{"compound": "GaAl3O6", "space_group": "R-3", "method": "SevenNet-l3i5 (machine-learned potential)", "elastic stiffness coefficient c44 [GPa]": 77.20, "polycrystalline Poisson's ratio ν (Hill average)": 0.245, "polycrystalline longitudinal sound velocity [km s⁻¹]": 8.667, "transverse acoustic velocity v_T in polycrystalline form [km s⁻¹]": 5.037, "Debye characteristic temperature from elastic data [K]": 783.5}
{"compound": "body-centered cubic molybdenum", "method": "PBEsol", "elastic stiffness coefficient c44 [GPa]": 109.8, "melting point [K]": 2796, "polycrystalline Poisson's ratio ν (Hill average)": 0.301, "polycrystalline longitudinal sound velocity [km s⁻¹]": 6.599, "transverse acoustic velocity v_T in polycrystalline form [km s⁻¹]": 3.523, "Debye characteristic temperature from elastic data [K]": 471.3, "lab value": "C44 110 GPa (bcc, single crystal, 298 K), melting point 2610 °C (cubic), Poisson's ratio 0.307, longitudinal speed of sound 6250 m/s (298 K), transverse speed of sound 3505 m/s (293 K), Debye temperature 440 K (calorimetric, low-temperature limit)"}
{"compound": "PbZnSSe", "space_group": "R3m, rhombohedral", "method": "PET-OMat-S (machine-learned potential)", "elastic stiffness coefficient c44 [GPa]": 9.53, "polycrystalline Poisson's ratio ν (Hill average)": 0.342, "polycrystalline longitudinal sound velocity [km s⁻¹]": 3.118, "transverse acoustic velocity v_T in polycrystalline form [km s⁻¹]": 1.529, "Debye characteristic temperature from elastic data [K]": 171.2}
{"compound": "ZrSe2", "space_group": "P-3m1", "method": "PBE+D3(BJ)", "elastic stiffness coefficient c44 [GPa]": 15.36, "polycrystalline Poisson's ratio ν (Hill average)": 0.196}
{"compound": "In4Se3S", "space_group": "P3m1", "method": "PET-MAD-S 1.6+D3(BJ) (machine-learned potential)", "elastic stiffness coefficient c44 [GPa]": 8.95, "polycrystalline Poisson's ratio ν (Hill average)": 0.281}
{"compound": "SnSiSb2", "space_group": "P4/mmm, tetragonal", "method": "MACE-MPA-0 (machine-learned potential)", "elastic stiffness coefficient c44 [GPa]": 12.00, "polycrystalline Poisson's ratio ν (Hill average)": 0.432}
{"compound": "Li3Ag", "space_group": "P63/mmc, hexagonal", "method": "SevenNet-l3i5 (machine-learned potential)", "elastic stiffness coefficient c44 [GPa]": 10.16, "polycrystalline Poisson's ratio ν (Hill average)": 0.352, "polycrystalline longitudinal sound velocity [km s⁻¹]": 3.431, "transverse acoustic velocity v_T in polycrystalline form [km s⁻¹]": 1.639, "Debye characteristic temperature from elastic data [K]": 213.4}
{"compound": "In4PAs3", "space_group": "R3m, rhombohedral", "method": "MACE-MPA-0 (machine-learned potential)", "elastic stiffness coefficient c44 [GPa]": 19.23}
{"compound": "Cd5BeS3Se3", "space_group": "P3m1", "method": "MACE-MPA-0 (machine-learned potential)", "elastic stiffness coefficient c44 [GPa]": 12.22, "polycrystalline Poisson's ratio ν (Hill average)": 0.362, "polycrystalline longitudinal sound velocity [km s⁻¹]": 3.784, "transverse acoustic velocity v_T in polycrystalline form [km s⁻¹]": 1.761, "Debye characteristic temperature from elastic data [K]": 199.4}
{"compound": "Fe2Co2Pd", "space_group": "R3m, rhombohedral", "method": "MACE-MPA-0 (machine-learned potential)", "elastic stiffness coefficient c44 [GPa]": 44.47, "polycrystalline Poisson's ratio ν (Hill average)": 0.350, "polycrystalline longitudinal sound velocity [km s⁻¹]": 5.268, "transverse acoustic velocity v_T in polycrystalline form [km s⁻¹]": 2.533, "Debye characteristic temperature from elastic data [K]": 364.5}
{"compound": "LiNbO3-type magnesium metasilicate", "method": "rigid-ion Morse (force field)", "elastic stiffness coefficient c44 [GPa]": 77.30, "polycrystalline Poisson's ratio ν (Hill average)": 0.305, "polycrystalline longitudinal sound velocity [km s⁻¹]": 9.421, "transverse acoustic velocity v_T in polycrystalline form [km s⁻¹]": 4.990, "Debye characteristic temperature from elastic data [K]": 801.4, "lab value": "MgSiO3 (Pbca): Debye temperature 732 K (single crystal, from elastic constants, mean sound speed from measured single-crystal elastic constants); MgSiO3 (enstatite, Pbca): Poisson's ratio 0.22; MgSiO3 (perovskite, Pnma): longitudinal speed of sound 10.94 km/s (298 K, isotropic average), transverse speed of sound 6.69 km/s (298 K, isotropic average)"}
{"compound": "BaCaTi2O6", "space_group": "P4mm, tetragonal", "method": "MACE-MPA-0+D3(BJ) (machine-learned potential)", "elastic stiffness coefficient c44 [GPa]": 29.69, "polycrystalline Poisson's ratio ν (Hill average)": 0.315, "polycrystalline longitudinal sound velocity [km s⁻¹]": 6.312, "transverse acoustic velocity v_T in polycrystalline form [km s⁻¹]": 3.283, "Debye characteristic temperature from elastic data [K]": 472.5}
{"compound": "FeCo2CSn", "space_group": "P4/mmm, tetragonal", "method": "MACE-MPA-0 (machine-learned potential)", "elastic stiffness coefficient c44 [GPa]": 81.18}
{"compound": "LiIrAl2", "space_group": "Fm-3m, cubic", "system": "at the lattice parameters of LiIrGa2", "method": "PBEsol", "elastic stiffness coefficient c44 [GPa]": 107.8, "isotropically averaged Drude plasma energy [eV]": 7.030, "bulk resistivity × MFP, directional mean [10⁻¹⁶ Ω m²]": 8.521, "polycrystalline Poisson's ratio ν (Hill average)": 0.294, "polycrystalline longitudinal sound velocity [km s⁻¹]": 5.407, "transverse acoustic velocity v_T in polycrystalline form [km s⁻¹]": 2.921}
{"compound": "ScTi6Sn6", "space_group": "P6/mmm, hexagonal", "method": "SevenNet-0 (machine-learned potential)", "elastic stiffness coefficient c44 [GPa]": 35.66, "polycrystalline Poisson's ratio ν (Hill average)": 0.370, "polycrystalline longitudinal sound velocity [km s⁻¹]": 4.295, "transverse acoustic velocity v_T in polycrystalline form [km s⁻¹]": 1.951, "Debye characteristic temperature from elastic data [K]": 237.8}
{"compound": "TlGaBi2", "space_group": "P3m1, trigonal", "method": "PET-OMat-S (machine-learned potential)", "elastic stiffness coefficient c44 [GPa]": 11.34, "polycrystalline Poisson's ratio ν (Hill average)": 0.309, "polycrystalline longitudinal sound velocity [km s⁻¹]": 2.513, "transverse acoustic velocity v_T in polycrystalline form [km s⁻¹]": 1.320, "Debye characteristic temperature from elastic data [K]": 130.3}